LiMgVO4 (Cmcm): theory against experiment

Static dielectric constant
- calculated, DFT (LDA): 8.87
- calculated, r²SCAN+D3(BJ)-ATM: 8.775
- calculated, DFT-PBE: 9.549
- calculated, hybrid DFT (HSE06): 9.25
- calculated, r²SCAN+D3: 8.71
- calculated, DFT-PBEsol: 9.355
- calculated, RPBE: 10.5
- calculated, HSE06+D3: 8.71
- calculated, r²SCAN+D4: 8.81
- calculated, DFT (r2SCAN): 8.92
- calculated, PBE+U: 9.85
- calculated, PBE0: 9.23
- calculated, B3LYP: 9.43
- calculated, r²SCAN+rVV10: 8.76
- experiment: 9.1 (microwave dielectric measurement)

Volume
- calculated, DFT-PBE: 11.07 Å³/atom
- calculated, vdW-DF2: 11.31 Å³/atom
- calculated, MS1: 10.8 Å³/atom
- calculated, DFT (r2SCAN): 10.7 Å³/atom
- calculated, revPBE: 11.41 Å³/atom
- calculated, PBE0: 10.7 Å³/atom
- calculated, r²SCANh: 10.61 Å³/atom
- calculated, PET-OMAD-S+D3(BJ) (machine-learned potential): 10.41 Å³/atom
- calculated, DFT-PBEsol: 10.7 Å³/atom
- calculated, RPBE: 11.5 Å³/atom
- calculated, DFT (LDA): 10.26 Å³/atom
- calculated, LDA+U: 10.4 Å³/atom
- calculated, hybrid DFT (HSE06): 10.7 Å³/atom
- calculated, revPBE+D3: 10.71 Å³/atom
- experiment: 10.80 Å³/atom (293 K, diffraction)

Band gap
- calculated, vdW-DF2: 3.11 eV
- calculated, DFT (r2SCAN): 3.80 eV
- calculated, DFT-PBEsol: 3.41 eV
- calculated, r²SCAN+rVV10: 3.77 eV
- calculated, LDA+U: 3.44 eV
- calculated, DFT (LDA): 3.37 eV
- calculated, r²SCANh: 4.68 eV
- calculated, MS1: 3.69 eV
- calculated, PBE0: 5.68 eV
- calculated, DFT-PBE: 3.40 eV
- calculated, M08-HX: 8.74 eV
- calculated, r²SCAN+U: 3.84 eV
- calculated, hybrid DFT (HSE06): 5.06 eV
- calculated, r²SCAN0: 6.32 eV
- experiment: 3.43 eV (powder, UV-Vis diffuse reflectance)